LiSr₃OsO₆ (R3̄c, No. 167) by r2SCAN -> formation energy per atom -2.48 eV/atom
FeB3 (C2/m) by r2SCAN -> formation energy per atom 0.00 eV/atom
Y₃Fe₂Si₄ (Amm2, No. 38) by r2SCAN -> crystal density 4.93 g/cm3, energy relative to the most stable decomposition products 73 meV/atom, cohesive energy 5.13 eV/atom, density of states at the Fermi level 0.44 per eV per atom
Y2SnBi (Cmcm) by r2SCAN -> net magnetic moment μ 0.00 μB per atom
Na₂NiCoO₄ (Imma, No. 74) by the RPA on the volume (on r²SCAN's orbitals) -> RPA equilibrium volume 9.46 Å³ per atom
tetragonal Ba₂YCu₃O₆ (P4/mmm, No. 123) by r2SCAN -> crystal density 6.13 g/cm3, cohesive energy 5.21 eV/atom [lab value: density = 6.19 g/cm³ (tetragonal oxygen-defect perovskite, single crystal, X-ray density from cell, single-crystal X-ray diffraction)]
BaCu3SbO5 (P2/c) by r2SCAN -> cell volume per atom 14.5 Å³ per atom
Ca₂MgP₂ (Cmc2₁, No. 36) by AFQMC on cohesion (with the RPA's size correction) -> cohesive energy from auxiliary-field quantum Monte Carlo 3.66 eV/atom, relative correlation contribution to the cohesive energy 38 %
Zn4SiN4 (Pnma) by r2SCAN -> cell volume per atom 13.3 Å³ per atom
willemite-II silicon nitride by r2SCAN -> shear modulus 165 GPa, Young modulus 412 GPa [lab value: Si3N4 (phase not stated): Young's modulus = 320 GPa (ceramic, dense); Si3N4 (β, P63/m): shear modulus = 123 GPa]
Co₄Ni₈Zn₃Ga (P4/mmm, No. 123) by r2SCAN -> crystal density 9.04 g/cm3, energy relative to the most stable decomposition products 92 meV/atom, cohesive energy 4.04 eV/atom, density of states at the Fermi level 0.45 per eV per atom
Ba₈CaCdSc₂Ru₂Mo₂O₂₄ (Pmm2, No. 25) by r²SCAN+U+rVV10 -> crystal density 6.32 g/cm3, energy relative to the most stable decomposition products 4 meV/atom
Ni₂GaAlS₅ (P3m1, No. 156) by r²SCAN+rVV10 -> largest local moment 1.33 Bohr magnetons, saturation magnetic polarisation Js 0.00 T, energy gain of the FM state over the most stable alternative spin configuration -158 meV per magnetic atom
ZrOsSi (P6̄2m, No. 189) by r2SCAN -> formation energy per atom -0.90 eV/atom
CaSn₃ (Pm3̄m, No. 221) by PBEsol -> crystal density 6.38 g/cm3, energy relative to the most stable decomposition products -47 meV/atom, density of states at the Fermi level 0.25 per eV per atom [lab value: density = 6.01 g/cm³ (273 K)]
ZrTaCo₂ (Pmmn, No. 59) by PBEsol -> bulk modulus B0 193 GPa
Nb₂Fe (I4/mmm, No. 139) by PBEsol -> net magnetic moment μ 0.23 μB per atom
InO (I4/mmm) by r²SCAN+rVV10 -> net magnetic moment μ 0.00 μB per atom
antifluorite dicalcium germanide by r2SCAN -> cell volume per atom 30.7 Å³ per atom [lab value: Ca2Ge (P63mc): volume = 31.39 Å³/atom (diffraction)]
BiMoSbSe5 (P1) by r²SCAN+rVV10 -> theoretical minimum vertical gap between the valence and conduction bands 0.31 eV
CaCr₂Bi₂ (P3̄m1, No. 164) by r2SCAN -> largest local moment 3.86 Bohr magnetons, saturation magnetic polarisation Js 0.66 T, spin polarization ratio at the Fermi energy (absolute value) 100 %, energy gain of the FM state over the most stable alternative spin configuration 20 meV per magnetic atom
InGaO (Pmma, No. 51) by r2SCAN -> cell volume per atom 18.4 Å³ per atom
AuRuF7 (P21/c) by r²SCAN+rVV10 -> net magnetic moment μ 0.00 μB per atom
Na3FeMo2O9 (R3m) by r²SCAN+U -> cell volume per atom 13.6 Å³ per atom